DFT results

DD-RSH-CAM gives Sn₃In₂S₇ (P2₁/m) a theoretical largest energy gap near the Fermi level of 1.171 eV and a theoretical E_LUMO − E_HOMO of 1.171 eV.

DFT (PBEsol) predicts that SnInCu₂ (Pmc2₁) has a heat of formation of 0.0 eV atom⁻¹.

HSEsol predicts that Cr₂₁VNb₂ (C2/m) has a theoretical band gap of 0.0 eV.

DFT (PBEsol) gives Sb_{Ge} in GaGe₂Bi (I-42d) (1 in 16) a substitution energy of 0.1 eV.

DFT-LDA predicts that Ir_{Si} in CdI2-type SiS₂ (P-3m1) (1 in 9) (remark: doubtful) has a net spin magnetic moment per cell of 0.001 Bohr magnetons and a largest local magnetic moment (spin contribution) of 0.000 Bohr magnetons.

r2SCAN meta-GGA gives AlB2-type VB₂(10-11) surface (P6/mmm) (15.6 Å film) a theoretical band gap of 0.0 eV. In the lab, bulk VB2 (P6/mmm) shows a band gap of 0 eV (a metal, no gap).

HSE06 hybrid DFT gives RbCsH₂Cl₄ (I422) a compression modulus of 12 GPa.

HSE06 hybrid DFT gives HgCu₂GeSe₂Te₂ (Fmm2) (remark: doubtful) a theoretical band gap of 0.3 eV.

PET-OMat-S (machine-learned potential) predicts that SnAg₅Se₆ (C2/m) has a compression modulus of 46 GPa.

AM05 gives Zr substituting for Zn in wurtzite ZnS (P63mc) (1 in 18) (remark: doubtful: the moment doesn't fit the electron count, so bands are partly filled on this k-mesh) a net spin magnetic moment per cell of 1.748 Bohr magnetons and a largest local magnetic moment (spin contribution) of 0.985 Bohr magnetons.

HISS predicts that ZnCdS₂(010) surface (Pna2₁) (11.9 Å film) has a conduction band minimum below the vacuum level of 3.6 eV.

PET-OMAD-S (machine-learned potential) predicts that Al_{Ga} in Ga₂Zn₂Sc (I4/mmm) (1 in 10) has a substitution energy of 0.3 eV.

r2SCAN meta-GGA gives Cu substituting for Co in RbCoF3 (P4/mmm) (1 in 6) an electron spin polarization in an energy window around EF of 6.46 %, a net spin magnetic moment per cell of 2.463 Bohr magnetons and a largest local magnetic moment (spin contribution) of 2.825 Bohr magnetons.

r2SCAN meta-GGA predicts that Ti₄HfN₅(110) surface (I4/mmm) (8.6 Å film) has a mean nearest-neighbour (NN) spacing of 2.047 Å, a film thickness (nucleus to nucleus) of 6.721 Å and a minimum atomic pair distance r_min of 1.955 Å.

r2SCAN meta-GGA predicts that CSi₇ (C2/m) has a minimum atomic pair distance r_min of 1.835 Å.

r2SCAN meta-GGA gives the (001) surface of Pt3Sn4 (C2/m) (5.4 Å film) (remark: doubtful) a D(E) averaged from about 0.2 eV below to about 0.2 eV above EF of 0.615 states/eV per atom.

r2SCAN meta-GGA gives the (010) surface of RaAg2SnSe4 (I222) (11.3 Å film) a conduction band minimum below the vacuum level of 4.0 eV.

optB88-vdW gives Al₂HfSc₄(0001) surface (R-3m) (14.5 Å film) (remark: doubtful: it includes the strain energy of another functional's geometry) an E_surf of 1.3 J/m2.

DFT (PBEsol) predicts that Sc_{Zr}⁰ in ZrSc₃O (Pm-3m) (35-atom cell, from the pure elements) has a formation energy E_f of -0.1 eV.

DFT (PBEsol) gives Pd_{Ni} (site 2 of 2) in Al₃Cu₂Ni₂ (R3m) (25% Pd) a D(E) averaged from about 0.4 eV below to about 0.4 eV above EF of 0.500 states/eV per atom.

optB88-vdW gives Hf3ZrNb2N6 (P-6m2) a D(E) averaged from about 0.4 eV below to about 0.4 eV above EF of 0.339 states/eV per atom.

HSE06 hybrid DFT gives V_{Ga}⁰ (site 1 of 6) in Ga₄AsSb₃ (Cm) (32-atom cell) a theoretical largest energy gap near the Fermi level of 0.402 eV and a theoretical E_LUMO − E_HOMO of 0.000 eV. Experimentally, undoped GaAs0.25Sb0.75 (alloy, F-43m) has a band gap of 0.68 eV (polycrystal, 300 K, optical).

r2SCAN meta-GGA gives AuPd₅ (P4/mmm) a lattice parameter along the a axis of 2.787 Å, a length of lattice vector c of 11.85 Å, a density of 13.15 g/cm^3, a mean nearest-neighbour (NN) spacing of 2.764 Å and an avg. distance from Au to its 12 NNs of 2.831 Å.

r2SCAN meta-GGA predicts that Pd_{Mg}⁰ in PdPt₆Mg (Fm-3m) (32-atom cell) has an average outward movement of the atoms coordinating the defect site of 0.011 Å and a largest displacement magnitude among host-lattice atoms of 0.011 Å.